First-principles data

tetragonal WO3 [P4/ncc] by PBE0@PBE → calculated band gap 3.4 eV; vs experiment: WO3 (P21/c): band gap 2.7 eV (n-type)
Hf₂ZrGeSi₂N₈ [C2] by HSE06@PBE → calculated band gap 3.0 eV
In₄P₂NSb [R3m], biaxially strained by -0.5% in the (0001) plane by DFT-PBEsol → calculated band gap 0.0 eV
BiS2 [C2/m], +1.6% uniaxial strain along [100], other dimensions held by DFT-PBE → calculated band gap 1.1 eV; vs experiment: BiS2 (monoclinic high-pressure phase, C2/m): band gap 1.1 eV (powder, UV-Vis-NIR spectroscopy)
TiTaSiGe [Pmmn] by DFT-PBE → calculated band gap 0.0 eV
Sn4Si4C5Ge3 [P3m1], +0.75% biaxial strain in the (10-10) plane by rev-vdW-DF2 → calculated band gap 0.0 eV
Cs2Pt3S2Se2 [Fmm2], -1% biaxial strain in the (001) plane by DFT-PBEsol → calculated band gap 1.3 eV
Al₃P₂As [P3m1], fixed Ga₃P₂As cell by DFT-PBE → calculated band gap 1.3 eV
wurtzite gallium phosphide [P6₃mc], ε_[112̄0] = -0.5%, uniaxial by GW (G0W0@PBE) → calculated band gap 2.1 eV; vs experiment: GaP (wurtzite, P63mc): band gap 2.13 eV (nanostructure, 4 K)
Sb3GaAs4 [R3m], on the lattice of In3GaAs4 by PBE+D3(BJ) → calculated band gap 0.0 eV
In₃TeSeS [Cm], at p = 4.5 GPa by HSE06@PBE → calculated band gap 0.9 eV
Fe2Mo [P63/mmc], +1% uniaxial strain along [11-20] by DFT-PBEsol (remark: doubtful) → calculated band gap 0.0 eV